| Formula | Space group | Theory | Remark | Result | measured |
|---|---|---|---|---|---|
| F3 Na1 Pb1 | Cmcm, No. 63 | r²SCAN | - | ΔH$_f$ -2.69 eV atom⁻¹ | - |
| LuHf2TaO8 | P1 | r²SCAN | - | atomic volume 11.2 Å^3/atom | - |
| Co1 Ge2 O6 Zn1 | C2/c, No. 15 | r²SCAN+U | - | total magnetic moment per atom 0.00 μB per atom | - |
| cubic vacancy-ordered double perovskite Rb$_2$SnI$_6$ | - | GGA-PBE | - | ΔH$_f$ -0.87 eV atom⁻¹ | - |
| Br5 Cs2 H1 V2 | Ama2, No. 40 | r²SCAN | - | total magnetic moment per atom 0.00 μB per atom | - |
| cubic perovskite RbMgH$_3$ | - | r²SCAN | - | crystal density 2.72 g/cm3; signed distance to the hull of all other phases (positive above) 8 meV atom⁻¹; E$_{coh}$ 2.22 eV atom⁻¹ | - |
| Co1 Te1 Y1 | F-43m, No. 216 | r²SCAN+rVV10 | - | atomic volume 20.3 Å^3/atom | - |
| UAsSe | P4/nmm | r²SCAN | - | atomic volume 23.1 Å^3/atom | volume = 22.11 Å³/atom (diffraction) |
| Co2 Eu1 H6 Pa1 | P4/mmm, No. 123 | r²SCAN | - | ΔH$_f$ -0.32 eV atom⁻¹ | - |
| NaSbTe2 | R-3m | r²SCAN+rVV10 | - | atomic volume 31.0 Å^3/atom | - |
| Al1 Eu1 F6 Li1 | F-43m, No. 216 | r²SCAN | - | atomic volume 12.1 Å^3/atom | - |
| Ti2Si | I4/mcm | r²SCAN | - | total magnetic moment per atom 0.00 μB per atom | - |
| Nb1 Rh1 Sb1 | Pnma, No. 62 | GGA-PBE | - | total magnetic moment per atom 0.00 μB per atom | - |
| Cd5 Pr1 Pt3 | Amm2, No. 38 | r²SCAN | - | atomic volume 20.9 Å^3/atom | - |
| B1 Gd2 Si2 | Cmcm, No. 63 | r²SCAN | the magnetic order is undecided | site magnetic moment (max.) 7.50 Bohr magnetons; net magnetization 0.00 T; magnitude of the spin polarization at the Fermi level 0.0 %; lowest energy among non-FM spin configurations, referenced to FM -13 meV per magnetic atom | - |
| Rb2NaYbF6 | Fm-3m | HSE | - | computed minimum vertical gap between the valence and conduction bands 6.77 eV; crystal density 4.56 g/cm3 | - |
| Cr1 F1 O4 S1 | I-4, No. 82 | r²SCAN | - | atomic volume 10.4 Å^3/atom | - |
| La2 O4 Sr1 | Pm, No. 6 | r²SCAN | - | ΔH$_f$ -3.43 eV atom⁻¹ | - |
| Br1 Hg5 O3 | P-1, No. 2 | r²SCAN+rVV10 | - | atomic volume 19.9 Å^3/atom | - |
| La1 S8 Sc6 | R-3, No. 148 | GGA-PBE | - | atomic volume 23.0 Å^3/atom | - |
| Au1 Cl6 Fe1 Tl2 | I4/mmm, No. 139 | r²SCAN+U+rVV10 | - | computed VBM–CBM gap 0.72 eV | - |
| S3 Sc1 Y1 | Pnma, No. 62 | r²SCAN+rVV10 | - | crystal density 3.63 g/cm3; signed distance to the hull of all other phases (positive above) 0 meV atom⁻¹; E$_{coh}$ 5.88 eV atom⁻¹ | S3 Sc1 Y1 (orthorhombic, Pna21): density = 3.63 g/cm³ (single crystal, X-ray density) |
| Ba1 Se3 Ti1 | P6$_3$mc, No. 186 | HSEsol | - | computed minimum vertical gap between the valence and conduction bands 0.17 eV; crystal density 5.52 g/cm3; signed distance to the hull of all other phases (positive above) 3 meV atom⁻¹ | Ba1 Se3 Ti1 (P31c): band gap = 0.2 eV (lowest absorption edge in polarised infrared transmission) |
| F1 Li1 Ra1 Se1 | R-3m, No. 166 | HSE | - | computed VBM–CBM gap 3.54 eV | - |
| H3 Na1 Pd1 | Pm-3m, No. 221 | r²SCAN | - | ΔH$_f$ -0.30 eV atom⁻¹ | - |
| cubic K$_2$SiH$_6$ | Fm-3m, No. 225 | r²SCAN | - | electronic part of the relative permittivity at the r²SCAN level 2.80 | - |
| F3 Fe2 Sb1 | C2, No. 5 | r²SCAN+U | - | current spin polarization along the optimal direction 0.0 %; largest altermagnetic splitting between spin-up and spin-down bands 0.00 eV; avg. altermagnetic splitting ΔE$_{avg}$ 0.000 eV; E(lowest non-altermagnetic order) − E(lowest altermagnetic order) -37.0 meV per magnetic atom | - |
| Au1 Cu2 Ta1 Te4 | P-42m, No. 111 | HSE | - | computed VBM–CBM gap 1.46 eV | - |
| Br2 C2 Mn3 O6 | P-3, No. 147 | GGA-PBE | - | site magnetic moment (max.) 4.19 Bohr magnetons; net magnetization 0.22 T; lowest energy among non-FM spin configurations, referenced to FM -30 meV per magnetic atom | - |
| Ag3 Cs1 K2 Sb2 | R-3m, No. 166 | HSE | - | computed minimum vertical gap between the valence and conduction bands 1.59 eV | - |
| Li2MgPb | Fm-3m | r²SCAN+rVV10 | - | ΔH$_f$ -0.30 eV atom⁻¹ | - |
| Co1 F6 Li1 | R-3, No. 148 | r²SCAN+U | - | atomic volume 11.0 Å^3/atom | - |